Computed values

Q: What does DFT (PBEsol) give for rutile RuO$_2$?
A: The density of states N(E) averaged over approximately E$_F$ ± 0.2 eV is 0.566 states/eV per atom.

Q: What does AM05 give for hcp Li (+2.4% biaxial strain in the (11-20) plane)?
A: The density of states N(E) averaged over approximately E$_F$ ± 0.2 eV is 0.496 states/eV per atom and the average Fermi velocity is 7.898 10⁵ m/s.

Q: What does DFT (LDA) give for tetragonal barium tantalum iridium oxide (Ba$_2$TaIrO$_6$) (space group P4/mmm) (+4.5% biaxial strain in the (001) plane)?
A: The density of states N(E) averaged over approximately E$_F$ ± 0.2 eV is 0.437 states/eV per atom, the E(ε) − E(0) is 65.41 meV per atom and the avg. in-plane stress (+ = tension) is 15.61 GPa.

Task: estimate the optB88-vdW result for tetragonal intermetallic Ti$_4$Rh$_5$Ni (space group P4/mmm).
Answer: density of states N(E) averaged over approximately E$_F$ ± 0.2 eV 0.943 states/eV per atom

Q: What does DFT (PBE) give for monoclinic molybdenum iron aluminum germanide (Mo$_3$Fe$_3$AlGe) (space group Pm) (+2.4% biaxial strain in the (010) plane, other dimensions held)?
A: The density of states N(E) averaged over approximately E$_F$ ± 0.2 eV is 0.711 states/eV per atom, the spin polarisation in the vicinity of the Fermi level is -5.05 %, the largest single-site spin moment (m$_{max}$) is 2.267 Bohr magnetons, the E(ε) − E(0) is 17.32 meV per atom and the avg. in-plane stress (+ = tension) is 8.209 GPa.

Q: What does optB88-vdW give for orthorhombic intermetallic Co$_2$Cu$_2$Al (space group Imm2)?
A: The density of states N(E) averaged over approximately E$_F$ ± 0.2 eV is 0.664 states/eV per atom, the spin polarisation in the vicinity of the Fermi level is -37.68 % and the largest single-site spin moment (m$_{max}$) is 1.424 Bohr magnetons.

Measurements on LaFeO3 (orthorhombic perovskite, Pnma) find an ordered moment of 4.6 μB (for Fe).
Q: What does DFT (PBEsol) give for cubic LaFeO3 (space group Pm-3m)?
A: The density of states N(E) averaged over approximately E$_F$ ± 0.2 eV is 0.428 states/eV per atom, the spin polarisation in the vicinity of the Fermi level is -50.49 % and the largest single-site spin moment (m$_{max}$) is 2.688 Bohr magnetons.

Q: What does DFT (r2SCAN) give for Ni4MgGe (space group P-6m2) (at 15 GPa)?
A: The density of states N(E) averaged over approximately E$_F$ ± 0.2 eV is 0.562 states/eV per atom.

Q: What does DFT (PBE) give for rhombohedral AuRuC$_2$O$_6$ (space group R$\bar{3}$)?
A: The density of states N(E) averaged over approximately E$_F$ ± 0.2 eV is 0.465 states/eV per atom, the spin polarisation in the vicinity of the Fermi level is -81.65 % and the largest single-site spin moment (m$_{max}$) is 0.482 Bohr magnetons.

Q: What does DFT (PBEsol) give for tetragonal intermetallic V$_2$AuGa (space group P4/mmm) (remark: doubtful)?
A: The density of states N(E) averaged over approximately E$_F$ ± 0.2 eV is 0.893 states/eV per atom and the average Fermi velocity is 2.477 10⁵ m/s.

Q: What does WC give for trigonal tantalum tungsten niobium phosphide (TaWNbP$_3$) (space group P3m1)?
A: The density of states N(E) averaged over approximately E$_F$ ± 0.2 eV is 0.352 states/eV per atom.

Task: estimate the DFT (PBEsol) result for KLaTiNbO₆ (space group No. 216) (under uniaxial strain of +1.6% in the [111] direction).
Answer: density of states N(E) averaged over approximately E$_F$ ± 0.2 eV 0.213 states/eV per atom, E(ε) − E(0) 1.293 meV per atom and uniaxial stress (+ tensile, − compressive) 2.359 GPa